[PBEsol] ordered Na0.5Li0.5NbO3 [#146], Mn atom occupying a Li lattice site, sublattice concentration 1/4: unit-cell parameter a = 5.347 Å, c = 13.77 Å, mean distance between the dopant and its 6 nearest neighbours = 2.210 Å, volume change per atom = 0.183 %
[r2SCAN] ordered PbSe0.5Te0.5 [#8]: calculated E_gap = 0.89 eV; vs experimental value: PbSe0.5Te0.5 (alloy, Fm-3m): band gap 0.3 eV (300 K, optical gap)